ScCuGe (P-62m): theory against experiment

Lattice constant a: calculated: r²SCAN 6.499 Å | experiment: 6.518 Å (Guinier powder X-ray diffraction)
Lattice constant c: calculated: r²SCAN 3.961 Å | experiment: 3.972 Å (Guinier powder X-ray diffraction)